DFT results

Formula; Space group; System; Method; Remark; Result; experimental value
fcc titanium; -; -; optB86b-vdW; -; volume per atom 16.9 Å³/atom; Ti (P63/mmc): volume 17.66 Å³/atom (diffraction)
monoclinic Zn8Se2Te3S3; Pm, #6; -; GGA-PBE; -; "a 7.092 angstrom; unit-cell parameter b 4.107 angstrom; lattice parameter c 13.60 angstrom; crystallographic density Dx 4.943 g/cc; mean nearest-neighbour (NN) spacing 2.458 angstrom; ∠(a, c) of the conventional cell 100.2 °"; -
trigonal K3Cl2Br; P-3m1, #164; +1% (0001) biaxial strain; GGA-PBE; without LO-TO splitting; highest Γ-point phonon frequency 121 cm^-1; -
tetragonal Pt2AgNi; P4/mmm, #123; -; rSCAN; doubtful: it includes the strain energy of another functional's geometry; enthalpy of formation 0.05 eV/atom; -
CaH12O6Br2; P321; -; DFT-LDA; -; calculated electronic band gap 4.35 eV; -
Mn6SnGeC2; P4/mmm; -4.5% biaxial strain in the (001) plane; GGA-PBEsol; -; calculated electronic band gap 0.00 eV; -
cubic PtSe; Fm-3m, #225; keeping the PdSe lattice; GGA-PBEsol; -; K0 160 GPa; -
GeSi3C6; R3m; -; r²SCAN; doubtful: it includes the strain energy of another functional's geometry; enthalpy of formation 0.73 eV/atom; -